crystal & symmetry & case & theory & remark & result & measured \\
\hline
CrReS6 & P4/m & - & DFT (PBEsol) & - & average volume per atom 18.9 Å^3/atom & - \\
Zn$_6$S$_3$Te$_2$Se & P31m, #157 & - & DFT (PBEsol) & - & m$_h$* (harmonic average over directions) 0.250 m₀ & - \\
layered hexagonal AlN & - & under an applied pressure of 10 GPa & GW (G0W0@PBE) & - & calculated minimum vertical band gap 5.108 eV & AlN (F-43m): smallest direct gap = 5.93 eV (film, spectroscopic ellipsometry) \\
RuCoNiSi6 & P3m1 & - & DFT (PBEsol) & - & DOS within ~0.2 eV of E$_F$ 0.359 states/eV per atom & - \\
Pb$_2$HfSnO$_6$ & I4/m, #87 & - & DFT (PBE) & - & formation enthalpy -1.99 eV atom⁻¹ & - \\
Cu$_2$ClBr & P3m1, #156 & - & PET-MAD-S 1.6 (machine-learned potential) & - & elastic constant C$_{44}$ 8.63 GPa & - \\
rock-salt AgCl & - & strained +3.38% in shear between [110] and [001] & RPBE+D3 & - & ΔE vs. the undeformed cell 0.277 meV atom⁻¹; shearing stress 0.114 GPa & - \\
sinoite (Si$_2$N$_2$O) & - & - & GW (G0W0@PBE) & - & calculated minimum vertical band gap 7.090 eV & - \\
YScAlN$_3$ & C2/c, #15 & - & PET-MAD-S 1.6 (machine-learned potential) & - & average volume per atom 11.6 Å^3/atom & - \\
Zn$_3$S$_2$Se & Cm, #8 & uniaxial [100] strain of -2.4% & Stillinger-Weber (force field) & - & average volume per atom 20.8 Å^3/atom & - \\
Pt$_3$Zn$_3$AlGe & Amm2, #38 & - & PW91 & - & calculated bandgap 0.00 eV & - \\
Mg$_2$Tb$_3$Nd$_5$Ni$_2$ & F-43m, #216 & - & DFT (PBE) & - & average volume per atom 27.9 Å^3/atom & - \\
Al$_5$As$_4$Sb & I-4m2, #119 & - & DFT (PBEsol) & - & frequency of the lowest Γ-point optical mode (negative values denote imaginary frequencies) 57.07 cm-1 & - \\
TiO$_2$ & P4$_2$/nmc, #137 & - & DFT (PBE) & - & calculated bandgap 2.50 eV & TiO2 (anatase, I41/amd): band gap = 3.23 eV \\
PbSrHf2O6 & Fm-3m & - & DFT (PBEsol) & - & isotropic shear modulus μ (Hill approximation) 102.0 GPa; VRH Young's modulus 257.8 GPa; elastic constant C$_{11}$ 368.2 GPa; elastic constant C$_{12}$ 88.91 GPa; elastic constant C$_{44}$ 82.45 GPa & - \\
InAl$_2$As$_3$ & I-4m2, #119 & - & DFT (PBEsol) & - & calculated minimum vertical band gap 0.985 eV & - \\
sellaite (MgF$_2$) & - & ε$_{biax}$ = -3.6% in the (001) plane, all other strains zero & DFT (PBEsol) & - & average nearest-neighbor distance ⟨d$_{NN}$⟩ 1.919 Å; d$_{min}$(Mg–first shell) 1.919 Å; maximum first-shell bond length around magnesium 1.972 Å & - \\
HfNbVTiO$_8$ & Pmmm, #47 & - & DFT (PBEsol) & - & formation enthalpy -2.89 eV atom⁻¹ & - \\
Na$_2$BiNbO$_6$ & R3, #146 & constrained to the Na$_2$TaNbO$_6$ lattice & DFT (PBE) & - & calculated bandgap 1.61 eV & - \\
Hf$_3$TiN$_4$ & C2/m, #12 & biaxially strained by -0.75% in the (010) plane & DFT (PBE) & - & average volume per atom 11.2 Å^3/atom & - \\
VOCl & - & freestanding sheet, isotropic in-plane strain of -1% & DFT (r2SCAN) & - & conduction band minimum below the vacuum level 5.55 eV & - \\
NbW$_2$MoSe$_8$ & Pmm2, #25 & +3% strain along the [001] axis, no transverse cell relaxation & DFT (LDA) & doubtful & DOS within ~0.4 eV of E$_F$ 0.262 states/eV per atom & - \\
MoCoCdAl$_9$ & P-6m2, #187 & - & PBE+rVV10L & doubtful: the average over energy may be far from the value at the Fermi level itself, and can even change the other way & DOS within ~0.4 eV of E$_F$ 0.475 states/eV per atom & - \\
La$_2$Y$_2$N$_3$F$_3$ & Pm, #6 & - & HSE06@PBE & - & calculated bandgap 3.00 eV & - \\